DFT results

Compound; Symmetry; Case; Theory; Remark; Electron affinity [eV]; measured
cadmium indium aluminum oxide (CdInAlO₄); #160; (112̄0)-oriented surface, d_slab = 5.0 Å; DFT (PBEsol); -; 4.7; -
indium gallium aluminum antimonide (InGa₂Al₂Sb₅); #160; (112̄0)-oriented surface, d_slab = 8.8 Å; DFT (PBEsol); -; 4.1; -
magnesium lead oxide (MgPbO₂); #99; sheet, 2-layer slab; rev-vdW-DF2; doubtful; 2.8; -
Ga-Bi compound GaBi; -; (110) film, ~11 Å thick, outermost Bi replaced by Sb; HSE06+D3(BJ); -; 4.2; -
Cd₅S₄Se (112̄0); #160; d_slab = 4.2 Å; PW91; -; 3.5; -
NaBS₂ (0 1 0); #14; d_slab = 8.2 Å; RPBE; -; 2.9; -
MgTe; Fm-3m; (110) surface, 4.2 Å film; DFT (r2SCAN); -; 3.2; -
magnesium cadmium zinc sulfide (Mg₂CdZnS₄); #166; (112̄0)-oriented surface, d_slab = 9.2 Å; DFT (PBEsol); -; 4.3; -
Sb₂Te₃; #166; sheet, 3-layer slab; r²SCAN+rVV10; -; 4.3; -
InAlGa2P4; Cm; (010) surface, 7.9 Å film; HSE06@PBE; -; 3.5; -
Si₂CN₄ (1 0 0); #41; d_slab = 11.0 Å; DFT (LDA); -; 3.3; -
GeAsSe; -; neutral vacancy on the germanium sublattice (site 1 of 2) in a sheet, 24 atoms/cell; PBE+D3(BJ); -; 4.3; -
zinc-blende SiGe (1 1 0); -; 5.9-Å-thick slab passivated with hydrogen; HSE06@PBE; -; 2.9; -
icosahedral boron arsenide (B₆As); -; (0001)-oriented surface, d_slab = 7.9 Å; DFT (PBEsol); -; 4.3; -
Bi₂O₂S (1 0 1); #139; d_slab = 7.4 Å; HSE06@PBE; -; 2.7; -
α-quartz SiO2; P3221; (0001) surface, 5.5 Å film; vdW-DF-cx; -; 4.9; SiO2 (amorphous): electron affinity = 0.9 eV (300 K, approximate)
indium gallium selenide (InGaSe₂); #160; sheet, 2-layer slab; r²SCAN+D4; doubtful; 4.6; -
B1 ScN (0 0 1); -; d_slab = 4.5 Å; DFT (PBEsol); -; 3.0; -
SiSSe; #156; sheet, 4-layer slab; PBE+D3(BJ); doubtful; 4.9; -
CaH2O2; P-3m1; sheet, 4 layers; optB86b-vdW; -; 1.5; -
rock-salt RbH; Fm-3m; (110) surface, 4.2 Å film; optB86b-vdW; -; 1.4; -
In3GaSe4; Pm; sheet, 2 layers; hybrid DFT (HSE06); doubtful; 4.3; -
indium aluminum antimonide (InAlSb₂); #160; (112̄0)-oriented surface, d_slab = 9.0 Å; DFT (r2SCAN); -; 4.0; -
gallium aluminum nitride (GaAlN₂); #115; (1 0 0)-oriented surface, d_slab = 7.9 Å; DFT (LDA); -; 4.0; -
Bi₂Sb₂S₃Te₃; #8; sheet, 2-layer slab; HSE06@PBE; doubtful; 4.5; -
cubic GaP (1 1 0); -; d_slab = 9.7 Å; DFT (PBE); -; 4.3; electron affinity = 3.74 eV ((110) face, photoemission ionisation energy less the band gap)
3R-MoSe₂; -; sheet, 2-layer slab; HSE06@PBE; doubtful; 3.6; -
SnSSe; #12; sheet, 2-layer slab; hybrid DFT (HSE06); -; 5.1; -
iron chloride (FeCl₃); -; sheet; DFT (PBE); -; 6.6; -
cubic BAs (1 1 0); -; d_slab = 8.4 Å; DFT (LDA); -; 5.1; -
SnGeSeTe; #26; sheet, 1-layer-thick film; DFT (PBE); doubtful; 3.3; -
copper indium aluminum oxide (Cu₂InAlO₄); #164; (101̄0)-oriented surface, d_slab = 13.3 Å; DFT (PBEsol); -; 4.5; -